DFT results

Task: estimate the PBEsol+D3(BJ) result for CsRbSnI6 in F-43m (+2.25% uniaxial strain along [111]).
Answer: cell volume per atom 39.7 Å³/atom

Task: estimate the LDA result for HgCdSeTe in Pmm2.
Answer: heat of formation -0.30 eV per atom

Q: What does LDA give for rhombohedral ScInGa₂O₆ in #146 (-0.5% biaxial strain in the (0001) plane)?
A: The average electron effective mass is 0.31 m0.

Task: estimate the PBE result for Dy2Ni6Ge3 in P-62m.
Answer: heat of formation -0.51 eV per atom

Q: What does LDA give for trigonal SnGeTe₄ in #164 (remark: doubtful)?
A: The mean density of states in a window of roughly ±0.2 eV centred on EF is 0.716 states/eV per atom.

Q: What does SCAN give for TiPtNi2Si4 in Pm (remark: doubtful: it includes the strain energy of another functional's geometry)?
A: The heat of formation is -0.50 eV per atom.

Q: What does PBEsol give for trigonal Cs₂CuScCl₆ in #164 (-0.5% biaxial strain in the (11-20) plane)?
A: The average electron effective mass is 1.47 m0.

Q: What does PBEsol give for orthorhombic platinum silicide in #62 (+0.5% uniaxial strain along [100])?
A: The cell volume per atom is 14.9 Å³/atom.
Experimentally, unstrained PtSi (Pnma) has a volume of 14.79 Å³/atom (diffraction).